Calculated properties

Rb2TeO4 (I-42m, #121); HSE06+BSE; Eb (lowest direct exciton): 3.199 eV; first bright exciton energy EX: 2.808 eV
Ag2RbPS4 (I-42m, #121), lattice fixed to that of Na2RbPS4; DD-RSH-CAM; calculated energy gap: 2.6 eV
Pd3AgCu2 (P-3m1, #164); HISS; calculated energy gap: 0.0 eV
PbSTe (P63mc, #186), lattice fixed to that of SnSTe; HSEsol; D(E) averaged from about 0.2 eV below to about 0.2 eV above EF: 0.750 states/eV per atom
In2Si2O7 (C2/m), +1% uniaxial strain along [001]; PET-MAD-S 1.6 (machine-learned potential) (remark: without LO-TO splitting); ω_max(Γ): 1119 cm⁻¹ [measured: unstrained In2Si2O7 (C2/m): highest zone-centre phonon 1175 cm⁻¹ (infrared spectroscopy)]
Ge6S3Se2Te (C2/m, #12); DFT (PBEsol); formation enthalpy: -0.2 eV/atom
Mg5Se2Te3 (I-4m2, #119); HSE06 hybrid DFT; lowest optical phonon frequency at Γ (imaginary shown as negative): 42.03 cm⁻¹
Hf2SnSSe5 (P3m1, #156); rVV10; formation enthalpy: -1.0 eV/atom
Al2Te3 (R-3m, #166); r²SCAN+rVV10 (remark: without LO-TO splitting); ω_max(Γ): 321 cm⁻¹
CaTeF6 (Fm-3m); DD-r²SCANH; calculated lowest direct band-gap energy E_dir: 8.397 eV
LaAg2Sn2 (I4/mmm, #139); SOGGA11; D(E) averaged from about 0.2 eV below to about 0.2 eV above EF: 0.274 states/eV per atom
ZrAu2Al (P63/mmc, #194); r²SCAN+SOC; formation enthalpy: -0.6 eV/atom